First-principles data

At the r2SCAN meta-GGA level, monoclinic ordered PdGe$_{0.4}$Si$_{0.6}$ (space group C2/m) shows a density of states within about 0.2 eV of the Fermi energy of 0.328 states/eV per atom.

At the r2SCAN+rVV10 level, rhombohedral hafnium nitride bromide (HfNBr) (space group R$\bar{3}$m) (on the lattice of HfNCl) (remark: without LO-TO splitting) shows a highest Γ-point phonon frequency of 644 cm⁻¹.

At the PET-OMat-S (machine-learned potential) level, orthorhombic Ni$_3$Co$_3$Fe$_2$ (space group Pmmm) shows a Hill shear modulus of 88.10 GPa and a VRH Young's modulus of 227.4 GPa.

According to DFT (PBE), tetragonal Sn$_3$Ni$_2$Lu$_{12}$ (space group I4/mmm) has a mean atomic volume of 25.6 Å³ per atom.

According to PET-OMat-S (machine-learned potential), tetragonal Pd$_2$LaGe$_2$ (space group I4/mmm) (at 8 GPa) has a mean atomic volume of 18.5 Å³ per atom.

In the lab, unstrained SiC (3C, F-43m) shows a smallest direct gap of 6.0 eV (298 K). According to GFN1-xTB (tight binding), 15R-carborundum (+0.5% uniaxial strain along [0001]) has a calculated direct band gap of 3.106 eV.

According to PBE+D3(BJ), cubic CuAu (space group Pm$\bar{3}$m) has a density of states within about 0.2 eV of the Fermi energy of 0.322 states/eV per atom.

Measurements on Nb2O5 (C2/c) find a volume of 11.91 Å³/atom (diffraction). According to MACE-MPA-0 (machine-learned potential), Nb2O5 (space group Pmm2) has a mean atomic volume of 13.1 Å³ per atom.